First-principles data

crystal  symmetry  observed  method  bulk modulus K [GPa]
calcium silicon nitride  I-42d, #122  -  DFT-r2SCAN  150
La2Os  Pnma, #62  -  DFT-r2SCAN  58
sodium orthotantalate  I-43m, #217  -  DFT-r2SCAN  74
LiZr3Ga2N  Fd-3m, #227  -  DFT-r2SCAN  121
Pb7Hf3O20  P2/c, #13  -  DFT-r2SCAN  145
rocksalt lanthanum monotelluride  Fm-3m, #225  bulk modulus = 55 GPa  DFT-r2SCAN  58
TiAsTe4  Cm  -  r²SCAN+D4  32
Mg4V2O9  Ibam, #72  -  r²SCAN+U  38